Calculated properties

A (001) thin film of Al₂Cu₂Pt (thickness ≈ 13 Å, indexed as {110} in the underlying tetragonal cell, Ag substituted for the outermost Cu) was studied in DFT-PBE, where its theoretical band gap equals 0.00 eV.

An isolated sheet of tetragonal palladium diarsenide (PdAs₂) (space group I4/mmm) (2 layers thick) was studied in DFT (LDA), where its theoretical band gap equals 0.00 eV.

In experiments on bulk SiO2 (quartz, P3121), the band gap is 9.0 eV (approximate). Within DFT (LDA), the alpha-cristobalite silicon dioxide(100) surface (slab thickness = 10.0 Å) is found to have a theoretical band gap of 2.13 eV.

Within hybrid DFT (HSE06), an isolated sheet of monoclinic ordered Sb₂S₀.₅SeTe₁.₅ (space group Cm) (3 layers thick) is found to have a theoretical band gap of 0.46 eV.

A (110) thin film of AlRu (ca. 8 Å thick, outermost aluminum exchanged for gallium) was studied in PW91, where its theoretical band gap equals 0.00 eV.

the monoclinic CoFe₃Ni₂(010) surface (space group C2/m) (slab thickness = 7.2 Å) was studied in DFT-PBE, where its theoretical band gap equals 0.00 eV.

monoclinic ordered Hf₀.₅Zr₀.₅Ge₀.₅Si₁.₅N₄ (space group Pm) was studied in HSE06@PBE, where its theoretical band gap equals 3.58 eV.

monoclinic ordered Sn₀.₅Ge₀.₅Te (space group Cm) was studied in HSE06@PBE (remark: doubtful: the step to a band edge, which was taken from another method's bands, may not hold here), where its theoretical band gap equals 0.38 eV.

Within DFT-PBE, a (100) film of Hf4PtCd (about 12 Å thick ({001} on the underlying tetragonal axes)) is found to have a theoretical band gap of 0.00 eV.

A (112̄0)-oriented surface of rhombohedral sodium yttrium chloride (Na₃YCl₆) (space group R3̄) (slab thickness = 7.0 Å) was studied in DFT-PBEsol, where its theoretical band gap equals 4.69 eV.

Within r²SCAN+rVV10, AlCl3 (space group C2/m) is found to have a theoretical band gap of 5.73 eV.

the monoclinic ordered GeS₀.₂₅Se₀.₂₅Te₀.₅(010) surface (space group Cm) (slab thickness = 8.0 Å) was studied in HSE06@PBE, where its theoretical band gap equals 1.05 eV.

orthorhombic Si₂TaTi (space group Cmmm) was studied in PW91, where its theoretical band gap equals 0.00 eV.

Within HSE06@PBE, an isolated sheet of orthorhombic thallous fluoride (space group Pbcm) (2 layers thick) is found to have a theoretical band gap of 4.16 eV.

Within DFT (LDA), an isolated sheet of rhombohedral BiClInP (space group R3m) (2 layers thick) is found to have a theoretical band gap of 0.00 eV.

Measurements on bulk SiC (4-layer polytype, P63mc) find a band gap of 3.27 eV (optical). the 4H-carborundum(101̄0) surface (space group P6₃mc) (10.7 Å layer with hydrogen surface passivation) was studied in HSE06@PBE, where its theoretical band gap equals 3.58 eV.

orthorhombic ordered Sc₀.₆Ga₀.₄N (space group Immm) was studied in DFT (r2SCAN), where its theoretical band gap equals 1.42 eV.

Experiment gives C (graphene) a band gap of 0.0 eV (monolayer, large-area graphene, zero-gap). Within rSCAN, an isolated sheet of orthorhombic carbon (C) (space group Fmmm) (5 layers thick) is found to have a theoretical band gap of 0.00 eV.

Within hybrid DFT (HSE06), cubic ordered Zn₀.₅Cd₀.₅Rh₂O₄ (space group F4̄3m) is found to have a theoretical band gap of 2.80 eV.

As measured, bulk K2SiF6 (Fm-3m) has an optical gap of 9.6 eV (powder, 7.3 K, exciton peak in synchrotron VUV luminescence excitation spectrum). The (110) surface of cubic K2SiF6 (space group Fm-3m) (8.8 Å film) was studied in DFT (r2SCAN), where its theoretical band gap equals 7.71 eV.

Within PW91, tetragonal ordered PtSi₀.₂₅Ge₀.₇₅ (space group I4mm) is found to have a theoretical band gap of 0.00 eV.

Within hybrid DFT (HSE06), a (110) film of InAs (about 13 Å thick) is found to have a theoretical band gap of 1.21 eV.

Within r²SCAN+D3(BJ)-ATM, α-MgH2 (space group P42/mnm) is found to have a theoretical band gap of 4.39 eV.

Within DFT-PBEsol, the tetragonal Ir₄Pt(110) surface (space group I4/m) (slab thickness = 12.9 Å) is found to have a theoretical band gap of 0.00 eV.

In the lab, CrBr3 (R-3) shows an optical gap of 1.68 eV (4.2 K, optical absorption). Within hybrid DFT (HSE06), rhombohedral chromium(III) bromide is found to have a theoretical band gap of 2.89 eV.

The (111) surface of Co3Pt (space group Pm-3m) (4.2 Å film) was studied in DFT-PBEsol, where its theoretical band gap equals 0.00 eV.

The (100) surface of Ga3P2As (space group I-4m2) (3.9 Å film) was studied in HSE06@PBE, where its theoretical band gap equals 2.53 eV.

the orthorhombic Al₃PSb₂(100) surface (space group Imm2) (slab thickness = 10.5 Å) was studied in LAK, where its theoretical band gap equals 1.10 eV.

rhombohedral zinc zirconate (ZnZrO₃) (space group R3c) was studied in revPBE, where its theoretical band gap equals 4.10 eV.

monoclinic ordered Cs₀.₅Rb₁.₅Se₃ (space group Cm) was studied in HSE06@PBE, where its theoretical band gap equals 1.45 eV.

In the lab, TiO2 (TiO2 (B), C2/m) shows a band gap of 3.0 eV (n-type). the bronze-phase titania(001) surface (slab thickness = 12.5 Å) was studied in DFT (r2SCAN), where its theoretical band gap equals 2.95 eV.

An isolated sheet of 3R-molybdenum(IV) sulfide (space group R3m) (2 layers thick) was studied in DFT (LDA), where its theoretical band gap equals 1.14 eV.